Formula	Space group	Case	Method	Remark	Calculated minimum direct band gap [eV]	experiment
wurtzite zinc telluride	-	-3% axial strain in the [0001] direction	r2SCAN	-	1.610	ZnTe (P63mc): band gap 2.3 eV (nanostructure, micro-photoluminescence of single nanowires at room temperature)
ordered Cd0.5Zn0.5F2	Cmmm	-1% axial strain in the [100] direction	LDA	-	2.874	-
ordered W0.5Mo0.5Se2	P-6m2	-	PBE	-	1.321	W0.5Mo0.5Se2 (alloy, P63/mmc): smallest direct gap 1.56 eV (optical absorption at room temperature)
AgYSi2O6	P4/mmm	P = 4 GPa	revPBE	-	4.344	-
ordered BiSbSe1.5Te1.5	Pm	applied [100]–[010] shear of +4.5%	PBE0@PBE	doubtful: the step to a band edge, which was taken from another method's bands, may not hold here	0.622	-
Pb3ZrSn2O9	Cm	constrained to the Pb3ZrTi2O9 lattice	HSEsol	-	3.894	-
ordered In0.5Ga0.5S	-	2D sheet, constrained to the InGaSe2 lattice	HSE06	-	1.964	-
CdTeMoO6	P-42_1m	-	HSE06@PBE	-	4.717	band gap 3.59 eV (tetragonal)